Crystal; Symmetry; Case; Theory; Atomic volume [Å³/atom]; lab value
ZrTiSi; P6̄2m, No. 189; -; PET-OMat-S (machine-learned potential); 17.7; -
rock-salt HfN; Fm-3m; +1.2% uniaxial strain along [111]; HSE06; 11.6; unstrained HfN (Fm-3m): volume 11.53 Å³/atom (diffraction)
TiNb₂C₂; Immm, No. 71; -; HSE06; 12.7; -
BaInGeH; P3m1, No. 156; -; PBEsol; 22.8; -